Calculated properties

[PET-OMat-S (machine-learned potential)] Ge3Si3N8 [C2]: incompressibility = 216 GPa
[vdW-DF] MoSTe [P63mc]: incompressibility = 35 GPa
[DFT (r2SCAN)] Si2SnGe [P-4m2]: incompressibility = 72 GPa
[DFT (r2SCAN)] tetragonal ordered Sn0.5Ge0.5O2 [#88]: incompressibility = 196 GPa
[MACE-MPA-0 (machine-learned potential)] cubic Ta2LaCaO6 [#225]: incompressibility = 204 GPa
[PET-OMAD-S (machine-learned potential)] trigonal HfSiC2 [#156]: incompressibility = 169 GPa
[PET-OMAD-S (machine-learned potential)] rhombohedral NbBiLi2O6 [#148]: incompressibility = 119 GPa
[WC] tetragonal ScYN2 [#123]: incompressibility = 181 GPa
[MACE-MPA-0 (machine-learned potential)] monoclinic Sn4Cd2S3Se3 [#10]: incompressibility = 54 GPa
[PET-OMAD-S+D3(BJ) (machine-learned potential)] trigonal Al3P2Sb [#156], keeping the Ga3P2Sb lattice: incompressibility = 79 GPa
[MACE-MPA-0+D3(BJ) (machine-learned potential)] BiIn3SeTe5 [Cm]: incompressibility = 37 GPa
[PET-MAD-S 1.6 (machine-learned potential)] rhombohedral In4NPAs2 [#160]: incompressibility = 69 GPa
[DFT-PBE] monoclinic MoWCd2O8 [#3]: incompressibility = 106 GPa
[DFT-PBEsol] orthorhombic Sc3Y2N5 [#71]: incompressibility = 190 GPa
[SevenNet-0 (machine-learned potential)] orthorhombic TiSnPb2O6 [#38]: incompressibility = 103 GPa
[SevenNet-l3i5 (machine-learned potential)] tetragonal Mn4Na4PAs3 [#99] (remark: doubtful: it relaxed to a cell whose proportions differ from the given one's by over 8%): incompressibility = 18 GPa
[GFN1-xTB (tight binding)] tetragonal Al3Ga4As6P [#119]: incompressibility = 60 GPa
[DFT-PBEsol] TaSbO5 [Cmmm]: incompressibility = 137 GPa
[DFT-PBE] monoclinic Al4P2AsSb [#8]: incompressibility = 68 GPa
[GFN1-xTB (tight binding)] AlGa2P2As [Imm2]: incompressibility = 65 GPa
[DFT-PBEsol] rock-salt TiC [Fm-3m]: incompressibility = 268 GPa; vs measured: bulk modulus = 247 GPa (initial value from lattice parameter compression, shock-based marker pressure scale, high-pressure X-ray diffraction)
[DFT-PBEsol] cubic ScN [#225], keeping the TiN lattice: incompressibility = 428 GPa; vs measured: ScN (Fm-3m): bulk modulus = 221 GPa (powder, synchrotron XRD in a diamond anvil cell to 53.9 GPa)
[MACE-MPA-0 (machine-learned potential)] monoclinic CoMnB2 [#11]: incompressibility = 241 GPa
[MACE-MPA-0 (machine-learned potential)] tetragonal AlRuLa2O6 [#123]: incompressibility = 207 GPa